According to r²SCAN+rVV10, KNaAgSeCl (Cmc2₁) has a formation energy of -1.3 eV per atom.

At the r2SCAN level, Co2Ni2N (Pmma) shows a density of 8.24 g/cm³, an energy above competing phases of 106 meV/atom, a cohesive energy of 4.63 eV/atom and a states at Fermi level of 0.47 per eV per atom.

At the a Pourbaix diagram (r²SCAN, with tabulated energies of ions and oxides) level, Ga₂Al₄CrV₄SiO₂₄ (P1) (pH: 7) shows a driving force to decompose in water at pH 7 and 1.23 V of 0.07 eV per atom, a share of its atoms other than O and H that dissolve or leave as gas at pH 7 and 1.23 V of 33 % and a volume of the solids with oxygen that it turns into at pH 7 and 1.23 V, over its own of 0.8.

According to HSE06, KAl(CN₂)₂ (I-42d) has a calculated least direct gap of 6.30 eV.